{"formula": "Zr2GaC MAX phase", "xc": "HSEsol", "calculated band gap [eV]": 0.00}
{"formula": "CaAuCu4", "sg": "F-43m", "xc": "DFT-PBEsol", "volume [Å³/atom]": 14.5}
{"formula": "VRuPt2", "sg": "P4/mmm, No. 123", "xc": "DFT-PBEsol", "volume [Å³/atom]": 13.9}
{"formula": "ZrPtGe", "sg": "P63mc, No. 186", "xc": "DFT-HSE06", "remark": "doubtful: it includes the strain energy of another functional's geometry", "energy relative to the F-43m structure [meV/atom]": 66.58}
{"formula": "NbWSiC3", "sg": "P3m1", "xc": "DFT-r2SCAN", "energy of formation [eV/atom]": 0.15}
{"formula": "NaLuS2", "sg": "R-3m, No. 166", "case": "biaxially strained by -3% in the (0001) plane", "measured": "unstrained NaLuS2 (R-3m): a = 3.891 Å (X-ray diffraction)", "xc": "DFT-r2SCAN", "lattice constant a [Å]": 3.769, "lattice constant c [Å]": 20.20, "density [g/cm³]": 5.254, "mean distance to the nearest neighbour [Å]": 2.706, "shortest distance from S to its first shell of neighbours [Å]": 2.657, "longest distance from S to its first shell of neighbours [Å]": 2.851}
{"formula": "HfP2", "sg": "P4/nmm, No. 129", "xc": "DFT-r2SCAN", "lowest optical phonon at the zone centre (negative if imaginary) [cm⁻¹]": 51.84}
{"formula": "Y2CoRu3P4", "sg": "C222, No. 21", "case": "(001) in-plane biaxial strain of +2%, no out-of-plane cell relaxation", "xc": "DFT-PBEsol", "lowest optical phonon at the zone centre (negative if imaginary) [cm⁻¹]": 92.66}
{"formula": "Mo2Ru4RhAl", "sg": "R-3m, No. 166", "xc": "DFT-PBEsol", "volume [Å³/atom]": 14.0}
{"formula": "AuGeSb", "sg": "P213, No. 198", "xc": "DFT-HSE06", "bulk modulus [GPa]": 89}
{"formula": "SrCO3", "sg": "R3m, No. 160", "case": "+2% [1-100] uniaxial strain", "measured": "unstrained SrCO3 (Pnma): highest zone-centre phonon 1546 cm⁻¹ (298 K, Raman spectroscopy)", "xc": "MACE-MPA-0 (machine-learned potential)", "remark": "without LO-TO splitting", "top optical phonon [cm-1]": 1391}
{"formula": "SrAgBi", "sg": "P-6m2, No. 187", "xc": "revTPSS", "calculated band gap [eV]": 0.00}
{"formula": "chalcopyrite CdGeP2", "sg": "I-42d", "measured": "thermal conductivity 11 W/(m K) (298 K)", "xc": "DFT-r2SCAN", "lowest optical phonon at the zone centre (negative if imaginary) [cm⁻¹]": 64.75, "mean lattice thermal conductivity at 300 K [W/(m K)]": 14.35, "lattice thermal conductivity across the c axis at 300 K [W/(m K)]": 14.09, "lattice thermal conductivity along the c axis at 300 K [W/(m K)]": 14.87, "mean lattice thermal conductivity at 300 K with a single isotope of each element [W/(m K)]": 14.91}
{"formula": "La3RuSb", "sg": "Pm-3m", "xc": "MACE-MPA-0 (machine-learned potential)", "bulk modulus [GPa]": 52}
{"formula": "LiSnBr3", "sg": "P21/m", "case": "+3.38% shear strain between [100] and [010]", "xc": "DFT-HSE06", "calculated smallest direct gap [eV]": 3.531}
{"formula": "MgIn2ZrN4", "sg": "I-42m, No. 121", "xc": "DFT-PBEsol", "hole mass (harmonic mean over directions) [m_e]": 2.268, "shear modulus (Hill average) [GPa]": 47.36, "Young's modulus (Hill average) [GPa]": 127.1, "elastic constant C11 [GPa]": 169.2, "elastic constant C12 [GPa]": 117.6}
{"formula": "LaYPdZn", "sg": "Amm2, No. 38", "xc": "DFT-HSE06", "calculated band gap [eV]": 0.00}
{"formula": "Sr6TiO8", "sg": "Fm-3m, No. 225", "xc": "DFT-PBEsol", "mean electron mass [m_e]": 1.07}
{"formula": "MnIr2Al3", "sg": "P4/mmm", "xc": "DFT-PBEsol", "energy of formation [eV/atom]": -0.70}
{"formula": "ordered In0.2Al0.8N", "sg": "R-3m, No. 166", "xc": "vdW-DF", "hole mass (harmonic mean over directions) [m_e]": 0.883}
{"formula": "tetragonal HfO2", "case": "[001], [110] shear strain component = +3.6%", "measured": "unstrained HfO2 (P21/c): highest zone-centre phonon 773 cm⁻¹ (Raman scattering)", "xc": "DFT-HSE06", "remark": "without LO-TO splitting", "top optical phonon [cm-1]": 678}
{"formula": "A15 V3Ga", "sg": "Pm-3n", "case": "+3% biaxial strain in the (001) plane", "xc": "DFT-PBEsol", "density of states within about 0.2 eV of the Fermi level [states/eV per atom]": 1.514, "mean in-plane stress, positive in tension [GPa]": 6.256}
{"formula": "Nb3Mo5", "sg": "Amm2, No. 38", "xc": "DFT-HSE06", "density of states within about 0.2 eV of the Fermi level [states/eV per atom]": 0.481}
{"formula": "Sc2Au3Zn", "sg": "P-3m1, No. 164", "xc": "PET-OMat-S (machine-learned potential)", "lowest optical phonon at the zone centre (negative if imaginary) [cm⁻¹]": 42.67}